DFT results

hexagonal Fe₃Sn; HSE; mean density of states in a window of roughly ±0.2 eV centred on E_F: 0.315 states/eV per atom; spin polarization near E_F: -23.81 %; maximum spin magnetic moment on a single atom: 3.076 μ_B; vs experiment: ordered moment = 2.2 μB (for Fe, saturation magnetisation)
Mg4 Pb1 Se1 Te4 (I4/mmm); vdW-DF-cx; V/N: 26.6 Å³ per atom
Pb1 Si1 Sn8 (I4̄); WC; mean density of states in a window of roughly ±0.2 eV centred on E_F: 0.069 states/eV per atom
AgCuF6 (R-3), +2.4% biaxial strain in the (11-20) plane; GGA-PBEsol (remark: without LO-TO splitting); highest optical phonon frequency at Γ: 531 cm-1
Na3YP2O8 (C2/m); SevenNet-0+D3(BJ) (machine-learned potential); softest optical mode frequency at q = 0 (negative if unstable): 29.20 cm-1
Ga2SeTe2 (Cc); vdW-DF-cx; V/N: 29.9 Å³ per atom
C4 Ca1 N4 Pb1 S4 (C2); GGA-PBEsol (remark: without LO-TO splitting); highest optical phonon frequency at Γ: 2036 cm-1
Al2 Ga2 In3 Sb7 (I4̄m2); TPSS (remark: doubtful: it includes the strain energy of another functional's geometry); formation enthalpy: -0.08 eV/atom
LiAgAl2S4 (I-4); r2SCAN+D3(BJ); reciprocal of the direction-averaged inverse hole effective mass: 1.562 mₑ
Cd2 Cu4 Ge1 S8 Si1 (Pm); r²SCAN (remark: without LO-TO splitting); highest optical phonon frequency at Γ: 503 cm-1
Ba1 Mg2 O3 (Immm), (100) plane strained biaxially by +1.6%; SG4; calculated band gap: 3.07 eV
As1 Bi2 P1 Rb4 Sr4 (I4mm), same cell size and shape as Cs₄Sr₄AsPBi₂; r²SCAN (remark: without LO-TO splitting); highest optical phonon frequency at Γ: 182 cm-1